First-principles data

Te2As2Se, neutral As-on-Se antisite in a sheet, 60-atom cell; WC; WF 4.85 eV
Ba2Mg6Sn3 (space group P31m); WC; average DOS within approximately ±0.4 eV of the Fermi level 0.362 states/eV per atom
InGa3N2As2 (space group R3m), C substituting for N (next to 3 Ga and 1 In), 1 in 8; LDA; calculated gap between the highest occupied and lowest unoccupied levels 0.000 eV
Hf5In2, film, in (100) orientation,, parent-cubic {211} orientation, thickness of about 13 Å, with replacement of the outermost hafnium by scandium; HSE06; average DOS within approximately ±0.2 eV of the Fermi level 0.723 states/eV per atom
BaSr2Lu4O9 (space group R3); r2SCAN; average volume per atom 15.7 Å³/atom
CsCl-type VRu, Ca_V center, doped with 25% calcium; HSE06; average DOS within approximately ±0.4 eV of the Fermi level 0.660 states/eV per atom
Ta4Nb4Mo(110) surface (space group I4/mmm, no. 139), d_slab = 13.8 Å; r2SCAN; mean nearest-neighbour (NN) spacing 2.768 angstrom; film thickness (nucleus to nucleus) 11.54 angstrom; minimum interatomic distance 2.684 angstrom
NiAs-type NbS (space group P63/mmc, no. 194); MACE-MPA-0 (machine-learned potential); average volume per atom 15.7 Å³/atom [experiment: volume = 15.42 Å³/atom (diffraction)]
Ir7Ga (space group Fm-3m, no. 225), Al_Ga center, substitution level 1/4; r2SCAN; energy of substitution -1.31 eV
Ba3Lu2O6 (space group I4/mmm), (101) surface, 12.6 Å film; WC (remark: doubtful: it includes the strain energy of another functional's geometry); surface energy 0.80 J m-2
Al3B4N6As (space group R3m, no. 160), P_N center (site 1 of 6), doped with 4.17% phosphorus; r2SCAN; average DOS within approximately ±0.4 eV of the Fermi level 0.043 states/eV per atom
AuAg2Sn(100) surface (space group I-4m2, no. 119), d_slab = 4.3 Å; r2SCAN+rVV10 (remark: doubtful); average DOS within approximately ±0.2 eV of the Fermi level 0.328 states/eV per atom